Computed values

compound; symmetry; case; experiment; method; remark; result
CGe2; Imm2; -; -; r²SCAN; -; atomic volume 15 Å³ per atom
SnGeSe4; P21/c; -0.8% uniaxial strain along [010]; -; GGA-PBEsol; -; atomic volume 26 Å³ per atom
Ag2CrF6; P-3m1; -; -; PBE+U; -; atomic volume 15 Å³ per atom
NbReSe4; P-6m2; -; -; PBE+D3(BJ); -; "calculated density 8.201 g/cm^3; mean nearest-neighbor separation 2.550 angstrom; lattice constant a 3.375 angstrom; lattice parameter c 12.21 angstrom; mean distance between the niobium site and the 6 closest atoms 2.581 angstrom"
4H-silicon carbide; P63mc; -; band gap 3.26 eV (4H, below 5 K); HSE06@PBE; -; computed band gap 3.2 eV
ordered Si0.5Ge0.5; Pmma; -; -; SCAN; -; atomic volume 21 Å³ per atom
hafnium silicon selenide; P4/nmm; biaxially strained by -2% in the (001) plane; -; GGA-PBEsol; -; half-trace of the in-plane stress tensor (compression negative) -5.022 GPa
ordered Sn0.375Si0.625; P3m1; -; -; PW91; doubtful: it includes the strain energy of another functional's geometry; enthalpy of formation 0.2 eV atom⁻¹
orthorhombic NaTaO3; Pnma; at 6 GPa; "NaTaO3 (Pnma) at ambient pressure: density 7.127 g/cm³ (single crystal); NaTaO3 (perovskite, slightly distorted cubic, Pnma): a = 3.88 Å (298 K, pseudocubic cell, on the paper's own axes)"; GGA-PBEsol; -; "lattice constant a 5.466 angstrom; cell length b 7.678 angstrom; lattice parameter c 5.376 angstrom; calculated density 7.416 g/cm^3; mean nearest-neighbor separation 2.038 angstrom; shortest center-to-vertex distance in the Na coordination polyhedron 2.313 angstrom"
CdMgO3Sn; Pmm2; -; -; PET-OMat-S (machine-learned potential); -; atomic volume 18 Å³ per atom
Co6MgSi6; P6/mmm; -; -; LDA; -; density of electronic states g(E) within roughly 0.4 eV on either side of the Fermi level 0.511 states/eV per atom
rutile germanium oxide; -; 9 GPa; GeO2 (P42/mnm) at ambient pressure: volume 9.20 Å³/atom (diffraction); MACE-MPA-0 (machine-learned potential); -; atomic volume 9 Å³ per atom
ScZnInO4; R3m; +3% biaxial strain in the (0001) plane; -; GGA-PBEsol; -; "strain energy 19.88 meV per atom; half-trace of the in-plane stress tensor (compression negative) 8.089 GPa"
BiK2O6Ta; Amm2; -; -; rVV10; doubtful; density of electronic states g(E) within roughly 0.2 eV on either side of the Fermi level 0.139 states/eV per atom
Hg2Zn2STe3; Pm; -; -; Stillinger-Weber (force field); -; atomic volume 28 Å³ per atom
titanium monosilicide; Cmmm; -; -; GGA-PBEsol; -; atomic volume 14 Å³ per atom